Calculated properties

MgCdCoAs2O8 in P1
functional: AM05
net magnetic moment: 0.23 μB per atom

SnReF6 in R-3
functional: GGA-PBEsol
hole mass (harmonic mean over directions): 2.630 m_e
largest spin moment on one atom: 2.338 μB

HfZr3P4 in P-3m1, ordered P-3m1 structure with 20% unlike-atom pairs
functional: vdW-DF-C09
remark: doubtful: it includes the strain energy of another functional's geometry
energy relative to the P3m1 order: 0.047 meV/atom

Hf4MgN2Te in P-6m2
functional: r²SCAN
density of states within about 0.2 eV of the Fermi level: 0.432 states/eV per atom

CoNiGeSi3 in R3m
functional: HSE
volume: 13.0 Å³ per atom

CaAl2ZrO6 in P4/mmm
functional: MACE-MPA-0 (machine-learned potential)
elastic constant C44: 133.5 GPa
Poisson's ratio (Hill average): 0.222
longitudinal speed of sound in a polycrystal: 8.784 km/s
transverse speed of sound in a polycrystal: 5.248 km/s
elastic Debye temperature: 802.6 K

K2ThCu2S4 in C2/m
functional: r²SCANh
calculated band gap: 2.04 eV
observed: optical gap 2.17 eV (at an unstated temperature, by optical spectroscopy)

Ac2HfN2O2 in I4/mmm
functional: r²SCAN
remark: doubtful
hole mass (harmonic mean over directions): 0.387 m_e

C4Cl3CoO4Si in R3, 1.5 GPa
functional: r²SCAN+D3(BJ)
mean electron effective mass: 6.55 electron masses

Pb3CdTe4 in P-43m
functional: GFN1-xTB (tight binding)
elastic constant C11: 50.65 GPa
elastic constant C12: 41.24 GPa
elastic constant C44: -8.93 GPa

YLiGa in C2/m
functional: GGA-PBEsol
elastic Debye temperature: 279.7 K

β-Ga2Se3, strained +1.8% in shear between [100] and [010]
functional: sX-LDA
calculated smallest direct gap: 1.764 eV
observed: unstrained Ga2Se3 (β, Cc): band gap 1.98 eV (300 K, electrical)

Pt2PdMn3 in P3m1
functional: HSE
remark: not the ground state
volume: 15.9 Å³ per atom

TiNb4N5 in C2/m
functional: GGA-PBEsol
volume: 10.3 Å³ per atom

Ti3Se5 in C2/c, [010] axis strained uniaxially by +1.2%
functional: r²SCAN
lattice constant a: 12.21 Å
lattice constant b: 6.311 Å
lattice constant c: 9.417 Å
density: 5.314 g/cm³
mean distance to the nearest neighbour: 2.522 Å
shortest distance from Se to its first shell of neighbours: 2.499 Å

Ta7Mo in I4/mmm
functional: r²SCAN
lattice constant a: 4.648 Å
lattice constant c: 13.14 Å
density: 15.94 g/cm³
mean distance to the nearest neighbour: 2.830 Å

Pd7Ge in Fm-3m, -1.2% (001) biaxial strain
functional: GFN1-xTB (tight binding)
energy relative to the unstrained cell: 0.182 meV/atom
mean in-plane stress, positive in tension: -0.557 GPa

FeCo3Al2 in P4/mmm
functional: MACE-MPA-0 (machine-learned potential)
lowest optical phonon at the zone centre (negative if imaginary): 147.5 cm⁻¹

MnNi6Cu in P4/mmm
functional: GGA-PBEsol
transverse speed of sound in a polycrystal: 3.283 km/s
elastic Debye temperature: 495.4 K

K4Te3Se in Pm
functional: GGA-PBEsol
calculated band gap: 0.63 eV

Cd2EuSb2 in P-3m1
functional: rMS-RPBEl
remark: doubtful: it includes the strain energy of another functional's geometry
formation energy: -0.50 eV per atom

HgZn7S7Se in P3m1
functional: PBEsol+D3(BJ)
volume: 19.7 Å³ per atom

MgSn4Se5 in I4/m
functional: HSE
calculated band gap: 0.63 eV

C6H7IO3 in P1
functional: r²SCAN
mean electron effective mass: 1.94 electron masses

scheelite LuVO4, +0.8% (001) biaxial strain
functional: GGA-PBEsol
mean electron effective mass: 2.08 electron masses

Mn2SiGe in P21, +0.8% biaxial strain in the (001) plane
functional: r²SCAN
remark: doubtful
energy relative to the unstrained cell: 1.498 meV/atom
mean in-plane stress, positive in tension: 2.363 GPa

CsBe4As3 in P4/mmm
functional: r²SCAN
hole mass (harmonic mean over directions): 0.281 m_e

AuGaTeSe in P4mm
functional: PBEsol+D3
density of states within about 0.2 eV of the Fermi level: 0.364 states/eV per atom

KTlCdHfS4 in I222
functional: HSE
calculated smallest direct gap: 3.667 eV

C16H14IN3S2 in P1, 6 GPa
functional: HSE06+D3(BJ)
mean electron effective mass: 1.94 electron masses

wurtzite GaAs in P63mc, strained +5.4% in shear between [0001] and [1-100]
functional: v2-sregTM
mean electron effective mass: 0.05 electron masses
observed: unstrained GaAs (zinc blende, F-43m): electron mass 0.067 m_e (literature value)

Pd2CdIn5 in Amm2
functional: MGGAC
density of states within about 0.2 eV of the Fermi level: 0.332 states/eV per atom